DFT results

formula & symmetry & system & theory & remark & result & measured \\
\hline
rock-salt NaF & - & - & PBE0 & - & calculated maximum gap around the Fermi energy 9.239 eV; calculated energy separation between the highest filled and lowest empty states 9.239 eV & band gap = 11.5 eV \\
W & Im-3m & neutral N interstitial, 32-atom cell & DFT (PBE) & - & electronic DOS in a window of about ±0.4 eV centered on the Fermi energy 0.533 states/eV per atom & - \\
VWN$_{2}$ & Imm2, no. 44 & $\mathrm{Va_{W}}^{×}$, 32-atom supercell & optB86b-vdW & - & electronic DOS in a window of about ±0.4 eV centered on the Fermi energy 0.317 states/eV per atom & - \\
InGa$_{2}$AlO$_{6}$ & Cm, no. 8 & - & HSE03 & - & calculated maximum gap around the Fermi energy 3.753 eV; calculated energy separation between the highest filled and lowest empty states 3.753 eV & - \\
2H-MoTe2 & P63/mmc & - & HSE03 & - & calculated lowest direct band-gap energy E$_{dir}$ 1.285 eV & smallest direct gap = 1.06 eV (roughly, as the A exciton's energy, at an unstated temperature, by spectroscopic ellipsometry, on exfoliated multilayer flakes) \\
Cu & Fm-3m & (110) surface, 6.3 Å film & DFT-LDA & - & calculated E$_{g}$ 0.00 eV & bulk Cu (Fm-3m): band gap = 0 eV (a metal, no gap) \\
Sn$_{2}$SiGeS$_{4}$Se$_{4}$ & C2, no. 5 & - & PBEsol+D3(BJ) & - & CBM effective mass 0.28 m₀ & - \\
HfZrSi$_{2}$O$_{8}$ & Cm, no. 8 & $\mathrm{Pd_{Si}}$ (site 1 of 2), 1 in every 6 substituted & DFT-LDA & - & calculated maximum gap around the Fermi energy 1.704 eV; calculated energy separation between the highest filled and lowest empty states 1.704 eV & - \\
InAlSbBi(11-20) slab & R3m, no. 160 & 6.9 Å thick film & DFT (PBE) & - & ionisation energy 4.54 eV & - \\
TiSnS$_{4}$(110) slab & Imma, no. 74 & 10.2 Å thick film & DFT-LDA & - & ionisation energy 6.36 eV & - \\
Tl$_{3}$AsSe$_{2}$S & Cm, no. 8 & $\mathrm{Va_{As}}^{×}$, 28-atom supercell & DFT (PBEsol) & doubtful & cell spin magnetic moment 0.005 μ_B; highest spin magnetic moment among all atomic sites 0.000 μ_B & - \\
ScInSi$_{2}$O$_{7}$ & C2, no. 5 & $\mathrm{N_{O}}$ (site 3 of 4), 1 in every 21 substituted & PBEsol0 & - & calculated energy separation between the highest filled and lowest empty states 3.421 eV; cell spin magnetic moment 1 μ_B; highest spin magnetic moment among all atomic sites 0.561 μ_B & - \\
orthorhombic WTe$_{2}$ & - & - & PBE+D3(BJ) & - & unit-cell edge length a 3.489 Å; b 6.268 Å; c-axis lattice parameter 13.56 Å; mass density 9.831 g cm⁻³; mean distance to the closest neighbouring atom 2.747 Å; mean spacing of neighbouring layers 6.782 Å & a = 6.282, c = 14.07 Å (Td orthorhombic, 300 K, powder XRD, on the paper's own axes), density = 9.44 g/cm³ (orthorhombic) \\
GaAl$_{4}$N$_{5}$(100) slab & C2/m, no. 12 & 4.2 Å thick film & DFT (PBE) & - & surface energy γ 3.76 J m-2 & - \\
Mo$_{6}$C$_{5}$ & C2/m, no. 12 & $\mathrm{B_{C}}$ (site 2 of 3), 1 in every 15 substituted & DFT (PBEsol) & - & energy of substitution -0.58 eV & - \\
Sc$_{8}$Al$_{7}$Au & Fd-3m, no. 227 & two widely spaced dopants & DFT (PBE) & - & electronic DOS in a window of about ±0.4 eV centered on the Fermi energy 0.658 states/eV per atom & - \\
ordered Ba0.5Sr0.5HfO3 & Cmmm & - & DFT (r2SCAN) & - & CBM effective mass 0.50 m₀ & - \\
InGaAlP$_{3}$(010) slab & Cm, no. 8 & 5.9 Å thick film & DFT (PBE) & - & electron affinity 4.89 eV & - \\
NiCr$_{2}$O$_{4}$ & I4$_{1}$/amd, no. 141 & - & DFT (PBEsol) & - & unit-cell edge length a 5.812 Å; c-axis lattice parameter 8.211 Å & a = 5.81, c = 8.481 Å (200 K, diffraction) \\
Ru$_{3}$Co$_{2}$NiAl$_{6}$(10-10) slab & P-3m1, no. 164 & 7.1 Å thick film & DFT (PBEsol) & - & electronic DOS in a window of about ±0.2 eV centered on the Fermi energy 0.820 states/eV per atom; spin polarisation near the Fermi level -27.79 %; highest spin magnetic moment among all atomic sites 1.066 μ_B & - \\
NaMnH$_{4}$ & Cmmm, no. 65 & - & DFT (PBEsol) & - & magnetization M 0.47 Bohr magnetons per atom & - \\
C$_{2}$Si(11-20) slab & P3m1, no. 156 & 4.4 Å thick film & r2SCAN+rVV10 & - & electron affinity 4.96 eV & - \\
TaW$_{2}$N$_{3}$ & P-6m2, no. 187 & $\mathrm{H_{i}}^{×}$, relative to the pure elements, supercell of 24 atoms & DFT (PBE) & - & E$_{form}$ 1.70 eV & - \\
Hf$_{3}$ZrS$_{8}$ & C2/m, no. 12 & $\mathrm{Va_{S}}^{×}$ (site 3 of 4), 24-atom supercell & hybrid DFT (HSE06) & doubtful: the moment doesn't fit the electron count, so bands are partly filled on this k-mesh & calculated maximum gap around the Fermi energy 0.984 eV; calculated energy separation between the highest filled and lowest empty states 0.000 eV; cell spin magnetic moment 0.500 μ_B; highest spin magnetic moment among all atomic sites 0.059 μ_B & - \\